Simulation summary

compound; space group; method; result; experiment
Pb2WO5; C2/m; DD-r²SCANH with spin-orbit coupling; calculated band gap 4.58 eV; optical gap = 3.9 eV (at an unstated temperature, by ultraviolet and visible reflectance, on a powder)
Heusler Rh2MnSn; Fm-3m; r²SCAN; "shear modulus 69 GPa; Young's modulus 185 GPa"; -
In(OH)3 (indium hydroxide); R-3, #148; r²SCAN; volume 9.1 Å³ per atom; -
NaInS2; R-3m; HSE06; "calculated least direct gap 3.03 eV; calculated band gap with spin-orbit coupling 2.80 eV"; band gap = 2.3 eV